crystal, symmetry, system, expt., method, remark, result
ordered AgAl0.5Ga0.5Te2, Pc, -, -, GAM, -, hole conductivity effective mass (directional harmonic mean) 0.187 m₀
NpGa6, P4/mmm, -, -, DFT-PBEsol, -, E_f 0.74 eV/atom
Zn2GaMg, Pmma, -1% uniaxial strain along [001], -, DFT-PBEsol, -, mean density of states in a window of roughly ±0.2 eV centred on EF 0.307 states/eV per atom; strain energy Es 0.475 meV per atom; axial stress under uniaxial loading (tensile positive) -0.760 GPa
In3NP2, P3m1, "biaxial ε∥ = -1.6%, (0001) plane", -, DFT-PBEsol, -, volume 21.4 Å3/atom
LiScTiCoCu2Al3, Pm, -, -, DFT-HSE06, -, E_f -0.27 eV/atom
Nb2MnSe4, C2/m, ferromagnetic (001) planes stacked antiferromagnetically, -, DFT-r2SCAN, -, magnetization M 0.00 μB per atom
C10H6O2, P-1, -, -, r2SCAN+D3(BJ), -, volume 9.7 Å3/atom
MgHgSn2As4, I-4, -, -, DFT-PBEsol, -, min. optical phonon freq. at Γ (imag. as negative) 34.13 cm-1
PtPdSb4, P4/mmm, -, -, OFR2, -, mean density of states in a window of roughly ±0.4 eV centred on EF 0.336 states/eV per atom
Ba3La6CoCu2, P-31m, "P-31m ordered phase, 67% dissimilar pairs", -, DFT-r2SCAN, -, mean density of states in a window of roughly ±0.4 eV centred on EF 1.500 states/eV per atom
SnAsSe, Pnna, cell parameters taken from GeAsSe, -, r2SCAN+rVV10, -, hole conductivity effective mass (directional harmonic mean) 0.452 m₀
S, P21/c, -2.4% biaxial strain in the (100) plane, unstrained S (P21/c): volume 24.41 Å³/atom (diffraction), PET-OMat-S+D3(BJ) (machine-learned potential), -, volume 22.6 Å3/atom
CoNi3Cu2, P3m1, uniaxial strain ∥ [11-20]: +1.2%, -, mBEEF, -, mean density of states in a window of roughly ±0.2 eV centred on EF 0.829 states/eV per atom; spin polarization ratio near the Fermi energy -64.35 %; largest on-site spin moment 1.894 Bohr magnetons
zinc silicon diphosphide, Pna2_1, "[100] axis strained by +1.5%, remaining dimensions unchanged", "unstrained ZnSiP2 (I-42d): refractive index 3.31 (at 600 nm, in the basal plane, 300 K)", DFT-r2SCAN, -, E_onset (α = 10 μm⁻¹) 2.924 eV; 589 nm reflectivity 30.95 %; real part of the complex refractive index at 589 nm 3.507; k (589 nm) 0.002; real part of the complex refractive index at 193 nm 1.707; k (193 nm) 2.711
AgHg5Cu, I4mm, -, -, MACE-MPA-0 (machine-learned potential), without LO-TO splitting, ω_max(Γ) 112 cm-1
NaLuCo4O8, F-43m, -, -, CHGNet 0.3.0 (machine-learned potential), -, volume 10.8 Å3/atom
HfZr2VN4, Cm, +1.5% uniaxial strain along [100], -, PBEsol+DMFT, -, largest paramagnetic-state d-shell local moment at long times 2.019 Bohr magnetons; maximum short-time (τ = 0) d-shell moment 2.470 Bohr magnetons
FePt2Pd6, C2/m, strained +1.5% in shear between [001] and [010], -, EAM (force field), -, strain energy Es 0.880 meV per atom; σ_shear 1.308 GPa
HfTi2SiC4, P3m1, -, -, DFT-r2SCAN, -, E_f -0.34 eV/atom
Li2ZnTi3O8, P213, "+1.6% biaxial strain in the (001) plane, other dimensions held", "unstrained Li2ZnTi3O8 (P4332): static permittivity 26.68 (ceramic, microwave frequency, molten-salt powder, sintered at 975 C)", DFT-PBEsol, -, total (electronic + ionic) dielectric constant 36.7
CuGaSi2O6, R3, "biaxial ε∥ = +2%, (0001) plane", -, DFT (LDA), -, strain energy Es 11.10 meV per atom; ⟨σ∥⟩ (tension positive) 10.38 GPa
SrAuO2, R-3m, -, -, DFT-PBEsol, -, "elastic stiffness coefficient c13 57.62 GPa; elastic stiffness coefficient c33 139.2 GPa; elastic stiffness coefficient c44 8.12 GPa; isotropic Poisson ratio (VRH) 0.392; speed of sound (longitudinal, polycrystalline) 3.463 km/s; polycrystalline transverse sound velocity 1.460 km/s"
Rh2Al3, P-3m1, -, -, OFR2, -, computed electronic band gap 0.00 eV
HfMoSi2C4, P3m1, -, -, DFT-PBEsol, without LO-TO splitting, ω_max(Γ) 796 cm-1